With PBEsol, we obtain for TaW3Si8 (space group Cmmm) a mean atomic volume of 13.6 Å3/atom. Calculations on Be2Zn3S3Se2 (space group R3m) with PBEsol yield a mean atomic volume of 18.4 Å3/atom. With LDA, we obtain for 18R-ZnS (space group R3m) a mean atomic volume of 18.9 Å3/atom. Experiment gives ZnS (10-layer polytype, P63mc) a volume of 19.76 Å³/atom (diffraction). With PET-OMat-S (machine-learned potential), we obtain for Mg2SiO4 (space group Fd-3m) a mean atomic volume of 9.7 Å3/atom. In experiments on Mg2SiO4 (Fd-3m), the volume is 9.36 Å³/atom (diffraction). With MACE-MPA-0 (machine-learned potential), we obtain for CdZnSc4O8 (space group F-43m) a mean atomic volume of 12.8 Å3/atom. Calculations on cubic BaTiO3 (space group Pm-3m) (+1% biaxial strain in the (001) plane) with LDA yield a mean atomic volume of 12.5 Å3/atom. When unstrained BaTiO3 (Pm-3m) is measured, the volume is 12.87 Å³/atom (diffraction). Calculations on Sn4C9Si3 (space group P3m1) (at 8 GPa) with rVV10 yield a mean atomic volume of 12.3 Å3/atom. Calculations on PbSrZr2O6 (space group P4/mmm) with PBE yield a mean atomic volume of 14.6 Å3/atom. Calculations on ordered Hf0.25Ti0.75Si (space group Pm) (-1.5% uniaxial strain along [100]) with PBEsol yield a mean atomic volume of 15.0 Å3/atom. With PBE, we obtain for VNbN2 (space group P3m1) a mean atomic volume of 12.0 Å3/atom. Calculations on K2NiF4-type strontium orthotitanate (+1.5% biaxial strain in the (100) plane) with rigid-ion Morse (force field) yield a mean atomic volume of 14.1 Å3/atom. In the lab, unstrained Sr2TiO4 (I4/mmm) shows a volume of 13.58 Å³/atom (diffraction). Calculations on TiMo3Fe8 (space group P3m1) (-0.5% uniaxial strain along [0001]) with EAM (force field) yield a mean atomic volume of 13.1 Å3/atom.